DFT results

With optPBE-vdW, we obtain for Sn3Si2 (R-3m) an average volume per atom of 29.9 Å3/atom.
Calculations on Pb2SeTe (Pmn21) with r²SCAN+rVV10 yield an average volume per atom of 32.0 Å3/atom.
With GGA-PBEsol, we obtain for Sr2Sc2O5 (P4/mmm) an average volume per atom of 14.2 Å3/atom.
Calculations on Cs4MgCdGe2 (C2/m) with r²SCAN yield an average volume per atom of 42.1 Å3/atom.
Calculations on Mg2LaTaO6 (R-3) (ε_[11-20] = +1%, uniaxial) with GGA-PBEsol yield an average volume per atom of 12.8 Å3/atom.
With r²SCAN, we obtain for Zr2V2B3 (C2/m) (+1% biaxial strain parallel to (010)) an average volume per atom of 13.9 Å3/atom.
With MS-B86bl, we obtain for YSn3 (Cmcm) (2 GPa) an average volume per atom of 25.7 Å3/atom.
With HSE06+D3, we obtain for H3Se2 (P1) (at 3 GPa) an average volume per atom of 14.5 Å3/atom.
Calculations on V4C2SnGe (P-6m2) with HSE yield an average volume per atom of 12.3 Å3/atom.
Calculations on Ti3Ni2Cu (P-3m1) with MACE-MPA-0 (machine-learned potential) yield an average volume per atom of 14.0 Å3/atom.
Calculations on RbSeO2F (P21/m) with r²SCAN yield an average volume per atom of 20.1 Å3/atom.
With GGA-PBEsol, we obtain for NbTe4 (P4/mcc) (+1.5% uniaxial strain along [001]) an average volume per atom of 28.6 Å3/atom. In experiments on unstrained NbTe4 (P4/mcc), the volume is 27.67 Å³/atom (diffraction).
With LAK, we obtain for Sc2VPO8 (I-4m2) (1.5 GPa) an average volume per atom of 11.3 Å3/atom.
With r²SCAN, we obtain for ZnTe (P6422) (-1.2% biaxial strain in the (11-20) plane) an average volume per atom of 25.5 Å3/atom. As measured, unstrained ZnTe (F-43m) has a volume of 28.08 Å³/atom (diffraction).
With MACE-MPA-0+D3(BJ) (machine-learned potential), we obtain for Cd4AsSe2I (Aem2) an average volume per atom of 31.1 Å3/atom.
With GGA-PBEsol, we obtain for Pt3Ag5 (Cmmm) an average volume per atom of 15.9 Å3/atom.
With Stillinger-Weber (force field), we obtain for Cd7Se5Te2 (R3m) an average volume per atom of 29.4 Å3/atom.
With HSE, we obtain for LaScCu2O4 (P-3m1) an average volume per atom of 15.6 Å3/atom.
Calculations on CsRb3Pd2H8 (P-4) (4 GPa) with MACE-MPA-0 (machine-learned potential) yield an average volume per atom of 18.8 Å3/atom.
With MACE-MPA-0 (machine-learned potential), we obtain for CdTiVO4 (Cm) an average volume per atom of 11.6 Å3/atom.
Calculations on Ag5NiSn2 (R3m) with GGA-PBEsol yield an average volume per atom of 17.2 Å3/atom.
With MACE-MPA-0 (machine-learned potential), we obtain for CaAs (P-62m) (ε_[0001] = +1%, uniaxial) an average volume per atom of 26.7 Å3/atom. Experiment gives unstrained CaAs (P-62m) a volume of 26.39 Å³/atom (diffraction).
With PET-OMat-S (machine-learned potential), we obtain for AgCoNi2 (Imm2) an average volume per atom of 12.6 Å3/atom.
Calculations on NdNiAl2 (Cmcm) (ε_[001] = +2%, uniaxial) with GGA-PBEsol yield an average volume per atom of 18.4 Å3/atom.